DFT results

Formula & Space group & Case & Functional & Remark & Result & experiment \\
\hline
ordered Mg$_{0.5}$Zn$_{0.5}$O & Cm & - & rigid-ion Morse (force field) & - & average volume per atom 12 Å³ per atom & - \\
HfCoPtSi$_2$ & I$\bar{4}$m2 & - & DFT-PBEsol & - & average volume per atom 14 Å³ per atom & - \\
ilmenite NaSbO3 & R-3 & +1.2% biaxial strain in the (0001) plane & DFT-PBE & - & lattice parameter a 5.449 angstrom; cell parameter along the c axis 16.16 angstrom; ρ$_{calc}$ 4.621 g cm⁻³; avg. NN distance r$_{NN}$ 2.093 angstrom; shortest bond length from Sb to its first coordination sphere 2.026 angstrom; first-shell Sb bond distance (max.) 2.053 angstrom & unstrained NaSbO3 (E2_2 (ilmenite type), R-3): a = 5.33, c = 15.98 Å; unstrained NaSbO3 (brizziite, R-3): density = 4.95 g/cm³ (calculated from X-ray cell) \\
EuIn$_2$SiGe & I4mm & - & DFT-r2SCAN & doubtful: it includes the strain energy of another functional's geometry & heat of formation -0.2 eV per atom & - \\
cubic ZrO2 & Fm-3m & - & GW (G₀W₀@PBE) & - & calculated band gap 4.9 eV & band gap = 5.8 eV (cubic fluorite, indirect) \\
PbSi$_2$Ge$_3$ & I$\bar{4}$m2 & - & DFT (LDA) & doubtful & near-Fermi-level density of states (DOS, window half-width ≈ 0.2 eV) 0.056 states/eV per atom & - \\
Hf2CrN3 & P-3m1 & +1.5% biaxial strain in the (0001) plane & PET-OMat-S (machine-learned potential) & - & strain energy E$_s$ 6.283 meV per atom; average in-plane stress (tensile positive) 6.063 GPa & - \\
Zn$_3$Au$_3$Si$_2$ & Pmmm & 8 GPa & DFT-PBEsol & - & lattice parameter a 3.924 angstrom; cell length b 3.955 angstrom; cell parameter along the c axis 7.517 angstrom; ρ$_{calc}$ 12.00 g cm⁻³; avg. NN distance r$_{NN}$ 2.706 angstrom & - \\
PdAg$_3$Cu$_2$Sn$_2$ & Pm & - & DFT-PBEsol & - & calculated band gap 0.0 eV & - \\
ordered RuGe$_{0.25}$Si$_{0.75}$ & R3 & - & optB86b-vdW & doubtful: it includes the strain energy of another functional's geometry & heat of formation -0.5 eV per atom & - \\
AlB$_5$N$_6$ & Amm2 & 3 GPa & LAK & - & calculated min. direct gap 3.462 eV & - \\
InCu$_3$O$_2$ & R$\bar{3}$m & +1.2% (0001) biaxial strain & DFT-PBEsol & - & strain along the (0001) plane normal -1.506 % & - \\
TaPbSe$_2$ & P$\bar{6}$m2 & shear strain of +6.75% between the [0001] and [1$\bar{1}$00] directions & DFT-PBE & - & avg. NN distance r$_{NN}$ 2.731 angstrom; shortest bond length from Se to its first coordination sphere 2.608 angstrom; first-shell Se bond distance (max.) 2.612 angstrom & - \\
Bi$_2$Te$_3$ & R$\bar{3}$m & -1% (0001) biaxial strain & PBE+D3(BJ) & - & strain energy E$_s$ 1.489 meV per atom; average in-plane stress (tensile positive) -0.659 GPa & - \\
PbSb$_2$O$_6$ & P$\bar{3}$1m & +2.4% (10$\bar{1}$0) biaxial strain & rev-vdW-DF2 & - & hole effective mass (harmonic mean over directions) 0.710 mₑ; strain energy E$_s$ 7.720 meV per atom; average in-plane stress (tensile positive) 3.162 GPa & - \\
FeCoB & Fmmm & -0.8% (100) biaxial strain & DFT-PBEsol & - & net spin moment 0.9 μ_B/atom & - \\
Pt2AgZn & P4/mmm & - & DFT-PBE & - & near-Fermi-level density of states (DOS, window half-width ≈ 0.2 eV) 0.341 states/eV per atom; mean magnitude of the group velocity on the Fermi surface 9.123 10⁵ m/s; G$_H$ 50.00 GPa; isotropic Young's modulus in the Voigt–Reuss–Hill (VRH) scheme 136.1 GPa; c$_{11}$ 263.5 GPa; c$_{12}$ 93.22 GPa & - \\
AsAl$_3$B$_4$N$_8$ & Pmm2 & - & PBE+D3(BJ) & - & near-Fermi-level density of states (DOS, window half-width ≈ 0.4 eV) 0.272 states/eV per atom & - \\
Cd & Im$\bar{3}$m & - & DFT-PBEsol & - & average volume per atom 21 Å³ per atom & Cd (P63/mmc): volume = 21.59 Å³/atom (diffraction) \\
In$_2$Ga$_2$PSbAs$_2$ & C2 & 6 GPa & DFT-PBE & - & hole effective mass (harmonic mean over directions) 0.065 mₑ & - \\
Ta2CrN3 & P-6 & - & TPSS & - & near-Fermi-level density of states (DOS, window half-width ≈ 0.2 eV) 0.308 states/eV per atom; electron spin polarization in an energy window around E$_F$ 67.05 %; maximum local spin moment 1.384 Bohr magnetons & - \\
WP2 & C2/m & +2% uniaxial strain along [001] & DFT-PBEsol & - & near-Fermi-level density of states (DOS, window half-width ≈ 0.2 eV) 0.245 states/eV per atom; strain energy E$_s$ 5.425 meV per atom; σ$_{uniaxial}$ (tensile > 0) 6.088 GPa & - \\
HfZrTi2O8 & Pm & +3% shear strain between [001] and [010] & MACE-MPA-0 (machine-learned potential) & - & strain energy E$_s$ 2.273 meV per atom; shear stress 1.255 GPa & - \\
Ca$_2$TiNbO$_6$ & P4/mmm & - & DFT-PBEsol & - & average volume per atom 12 Å³ per atom & - \\
HfCoIr$_2$Si$_4$ & Pm & - & PET-OMat-S (machine-learned potential) & - & average volume per atom 15 Å³ per atom & - \\
NaMg$_4$LaSb$_4$ & P2/m & - & PET-OMat-S+D3(BJ) (machine-learned potential) & - & average volume per atom 28 Å³ per atom & - \\
ordered GaP$_{0.5}$As$_{0.5}$ & P3m1 & at the lattice parameters of In$_2$PAs & DFT-PBE & - & avg. NN distance r$_{NN}$ 2.600 angstrom; average distance from the Ga site to its 4 nearest neighbors 2.629 angstrom & - \\
PrFe$_4$B$_4$ & P4$_2$/n & - & DFT-PBE & 4f levels left out & calculated E$_{CBM}$ − E$_{VBM}$ over the mesh k-points only (may exceed the true E$_g$, taken as 0 if below 0.1 eV) 0.00 eV & - \\
Hf$_4$Al$_2$CN & P$\bar{3}$m1 & - & DFT-PBEsol & - & average volume per atom 16 Å³ per atom & - \\
ordered WS$_{1.25}$Se$_{0.75}$ & P3m1 & -2% (0001) biaxial strain & AM05 & - & hole effective mass (harmonic mean over directions) 1.064 mₑ & - \\
KNbO$_3$ & C2/m & - & DFT (LDA) & doubtful: it includes the strain energy of another functional's geometry & heat of formation -2.8 eV per atom & KNbO3 (orthorhombic perovskite, Amm2): formation enthalpy = -1336 kJ/mol (powder, 298 K, oxide melt solution calorimetry with thermochemical cycle) \\
ZrWMo$_4$N$_6$ & P3m1 & under uniaxial strain of +3% in the [1$\bar{1}$00] direction & DFT-r2SCAN & - & average volume per atom 11 Å³ per atom & - \\